When trigonal ordered AlTe0.5Se0.25S0.25 (P3m1) is calculated with PBE+D3(BJ) (remark: without LO-TO splitting), the highest optical phonon frequency at Γ is 456 cm⁻¹.
We ran PBE on cubic BiK3 (Fm-3m) and found that its cell volume per atom is 42 Å^3/atom. Experimentally, BiK3 (P63/mmc) has a volume of 45.17 Å³/atom (diffraction).
When trigonal C3Ge2Pb (P3m1) is calculated with PBE, the C13 is 41.37 GPa, the C33 is 314.2 GPa, the C44 is 87.90 GPa, the polycrystalline Poisson's ratio ν (Hill average) is 0.186, the longitudinal acoustic velocity (polycrystalline average) is 5.951 km/s and the transverse acoustic velocity v_T in polycrystalline form is 3.694 km/s.
We ran LDA on rhombohedral Ag (R-3m) (uniaxial strain ∥ [1-100]: +1.5%) (remark: doubtful) and found that its elastic strain energy is 1.569 meV/atom.
When antifluorite Mg2Sn (Fm-3m) is calculated with AM05 (remark: doubtful), the N(E) within ~0.2 eV of E_F is 0.081 states/eV per atom.
When trigonal FeLi2O2 (P-3m1) (in the unit cell of Li2MnO2) is calculated with revTPSS, the net magnetic moment μ is 0.8 μ_B/atom.
When SbNbTe4 (P-6m2) (at 2 GPa) is calculated with optB88-vdW, the N(E) within ~0.2 eV of E_F is 0.840 states/eV per atom.
When Sr2ZrTiO6 (P4/mmm) is calculated with PBEsol, the heat of formation is -3.3 eV/atom.
When orthorhombic ordered Sr0.5Ba0.5ZrO3 (Amm2) is calculated with rigid-ion Morse (force field) (remark: doubtful), the cell volume per atom is 15 Å^3/atom.
When monoclinic CGeSi2 (Cm) is calculated with PBEsol, the unit cell dimension a is 12.60 Å, the b lattice parameter is 3.451 Å, the lattice parameter c is 6.121 Å, the volumetric mass density is 3.885 g/cm3, the ⟨d_NN⟩ is 2.039 Å and the lattice angle β of the conventional cell is 115.2 degrees.
We ran r2SCAN on a two-dimensional structure of SeTeW (uniaxially strained by +1% along a shortest lattice vector, transverse dimensions unchanged) and found that its CBM depth below vacuum is 3.7 eV.
We ran PBE on trigonal C2SiTi (P3m1) and found that its directional harmonic mean hole mass ⟨1/m_h*⟩⁻¹ is 0.624 mₑ.
When cubic CoFeNi2 (F-43m) is calculated with EAM (force field), the cell volume per atom is 11 Å^3/atom.
We ran r2SCAN on monoclinic HfN2Nb (C2) and found that its cell volume per atom is 11 Å^3/atom.
When tetragonal Ga2InP3 (I-4m2) is calculated with GW (G0W0@PBE), the calculated band-gap energy is 1.9 eV.
When ZrTi3Si3Ge (Pm) (+1.2% biaxial strain in the (001) plane) is calculated with LDA, the N(E) within ~0.2 eV of E_F is 0.314 states/eV per atom.
When layered CoLiO2 is calculated with PBEsol, the cell volume per atom is 8 Å^3/atom. Measurements on it find a volume of 8.06 Å³/atom (diffraction).
When hexagonal ClHSr (P6_3/mmc) is calculated with RPBE, the m_e* is 0.68 mₑ.
When trigonal B3InN3P (P3m1) is calculated with PBE+D3(BJ), the N(E) within ~0.2 eV of E_F is 0.405 states/eV per atom.
We ran r²SCAN+rVV10 on rhombohedral Ge2In3 (R-3m) and found that its N(E) within ~0.2 eV of E_F is 0.467 states/eV per atom.
When trigonal MgO3Zn2 (P3m1) (-2.4% equibiaxial strain in (0001)) is calculated with PET-MAD-S 1.6 (machine-learned potential), the elastic strain energy is 9.794 meV/atom and the average in-plane stress (tensile positive) is -5.691 GPa.
We ran r2SCAN on a two-dimensional structure of InP (remark: doubtful) and found that its work function is 6.0 eV.
When a sheet of W2MoS3Se3 (+3% biaxial strain in its plane) is calculated with PBEsol, the calculated minimum direct band gap is 1.326 eV.
When trigonal Ce2O6ScY (P3m1) is calculated with PBE (remark: doubtful: it includes the strain energy of another functional's geometry), the heat of formation is -3.3 eV/atom.
We ran r²SCAN+D3(BJ) on monoclinic ordered Ge0.25Si0.75O2 (P2/m) (uniaxial strain ∥ [100]: -3.6%) and found that its calculated band-gap energy is 4.4 eV.
We ran LDA on GaAl5As6 (P3m1) and found that its cell volume per atom is 22 Å^3/atom.
When rhombohedral Al3LaO6 (R3) is calculated with HSE06@PBE, the calculated minimum direct band gap is 6.349 eV.
When MgB2SnO6 (R-3) is calculated with r2SCAN, the volumetric mass density is 4.519 g/cm3, the ⟨d_NN⟩ is 1.521 Å, the unit cell dimension a is 4.717 Å, the lattice parameter c is 14.91 Å and the avg. NN distance at the Mg site (6 neighbors) is 2.103 Å. Experiment gives it a = 4.707, c = 14.93 Å (diffraction).
When cubic ClNa3O (Pm-3m) (+2% equibiaxial strain in (111)) is calculated with TASK, the directional harmonic mean hole mass ⟨1/m_h*⟩⁻¹ is 3.000 mₑ.
We ran r2SCAN on rhombohedral AlAs4Ga6P3 (R3m) (uniaxial strain ∥ [11-20]: -1.5%) and found that its m_e* is 0.20 mₑ.
When zinc-blende GaAs (F-43m) is calculated with LDA, the calculated minimum direct band gap is 0.503 eV. Measurements on it find a band gap of 1.42 eV (zincblende, 300 K, spectroscopic ellipsometry).
When tetragonal C2GaPbY6 (P4/mmm) is calculated with PET-OMAD-S (machine-learned potential), the heat of formation is -0.6 eV/atom.